DFT results

Within HSE06@PBE, orthorhombic Al₂GaN₃ (Immm, orthorhombic) is found to have a computed bandgap energy of 3.76 eV. In experiments on Al2GaN3 (alloy, P63mc), the band gap is 4.87 eV (film, optical transmittance and reflectance).

Within GGA-PBEsol, orthorhombic Ta₃W₂ (Fmmm, orthorhombic) (-1% [100] uniaxial strain) is found to have a V/N of 16.7 A^3/atom.

Within GGA-PBEsol, hexagonal RhCo (P6̄m2, hexagonal) is found to have a net magnetization of 1.16 μ_B/atom.

hexagonal ScTe (P6₃/mmc, hexagonal) (+1% [0001] uniaxial strain) was studied in r²SCAN, where its ⟨ε⊥⟩ equals -0.397 %.

orthorhombic NbAlO₄ (Imm2, orthorhombic) (+2% (001) biaxial strain) was studied in DFT-LDA, where its computed bandgap energy equals 3.62 eV.

Within rev-vdW-DF2, ZrNbN2 (P-1) is found to have a density of electronic states g(E) within roughly 0.4 eV on either side of the Fermi level of 0.364 states/eV per atom.

Within SevenNet-0 (machine-learned potential), rhombohedral AlNiY₂O₆ (R3̄, rhombohedral) (-2% (0001) biaxial strain) is found to have a strain energy per atom of 7.182 meV per atom and a direction-averaged in-plane stress σip (positive for tension) of -5.368 GPa.

tetragonal SnZr₂Pb₃O₉ (P4mm, tetragonal) (fixed Pb₃Ti₂SnO₉ cell) was studied in GGA-PBEsol, where its ⟨dNN⟩ equals 2.087 Å and its average first-shell bond length around the Zr site equals 2.020 Å.

rhombohedral GaScZn₃O₆ (R3m, rhombohedral) was studied in SevenNet-l3i5+D3(BJ) (machine-learned potential), where its lowest Γ-point phonon frequency excluding acoustic modes (imaginary reported as negative) equals 56.35 cm-1.

trigonal Ga₂SeS (P3̄m1, trigonal) was studied in PBE+D3(BJ) (remark: doubtful), where its static k value equals 9.5.

rhombohedral AlInAsSb (R3m, rhombohedral) was studied in GGA-PBE, where its V/N equals 29.8 A^3/atom.

tetragonal Ge₂SeTe (P4/mmm, tetragonal) (P = 2 GPa) was studied in AM05 (remark: without LO-TO splitting), where its ω_max(Γ) equals 114 cm-1.